Calculated properties

Crystal	Space group	Case	Method	Result	observed
SnPd2Li	Fm-3m	-	r²SCAN	N(E) within ~0.2 eV of EF 0.375 states/eV per atom; average electron speed at the Fermi level 9.269 10⁵ m/s; Voigt–Reuss–Hill shear modulus 25.73 GPa; Hill-averaged Young's modulus 72.00 GPa; single-crystal elastic constant C11 127.6 GPa; single-crystal elastic constant C12 115.1 GPa	-
Co7Cu3	Amm2	+1% uniaxial strain along [010]	PBEsol	N(E) within ~0.2 eV of EF 0.802 states/eV per atom; spin polarization ratio near the Fermi energy -55.77 %; highest spin magnetic moment among all atomic sites 1.644 μB; strain energy Es 0.970 meV per atom; uniaxial stress (tension positive) 2.711 GPa	-
Hf2NO	R-3m	-	PBEsol	N(E) within ~0.2 eV of EF 0.387 states/eV per atom; average electron speed at the Fermi level 7.213 10⁵ m/s	-
VNbCN	R3m	-	BLYP	N(E) within ~0.2 eV of EF 0.448 states/eV per atom; average electron speed at the Fermi level 4.365 10⁵ m/s	-
ScCu2	I4/mmm	-	PBEsol	N(E) within ~0.2 eV of EF 0.385 states/eV per atom; average electron speed at the Fermi level 5.022 10⁵ m/s; melting point 1062 K	melting point 1263 K
GaBSb2	R3m	under an applied pressure of 3 GPa	PBEsol	N(E) within ~0.2 eV of EF 0.081 states/eV per atom	-
B19 TiPt	Pmma	-	PBEsol	N(E) within ~0.2 eV of EF 0.986 states/eV per atom; average electron speed at the Fermi level 3.414 10⁵ m/s; ħω_p (directional average) 5.022 eV; directionally averaged resistivity–mean free path product 8.306 10⁻¹⁶ Ω m²	-
Hg2K	Imma	-1.2% [100] uniaxial strain	PBE	N(E) within ~0.2 eV of EF 0.503 states/eV per atom; strain energy Es 0.174 meV per atom; uniaxial stress (tension positive) -0.119 GPa	-
CdSiSb2	P4/mmm	keeping the CuSiSb2 lattice	PBEsol	N(E) within ~0.2 eV of EF 0.467 states/eV per atom	-
MnFePtCo5	Pmmm	-	BLYP	N(E) within ~0.2 eV of EF 1.475 states/eV per atom; spin polarization ratio near the Fermi energy -7.24 %; highest spin magnetic moment among all atomic sites 2.522 μB	-
NbP	P-6m2	(10-10) biaxial strain, ε = -2.25%	r²SCAN	N(E) within ~0.2 eV of EF 0.273 states/eV per atom; average electron speed at the Fermi level 3.454 10⁵ m/s; strain energy Es 19.84 meV per atom; mean in-plane stress σ∥ (positive = tensile) -8.623 GPa	-
WReO6	P4/mmm	at 12 GPa	PBE	N(E) within ~0.2 eV of EF 0.162 states/eV per atom	-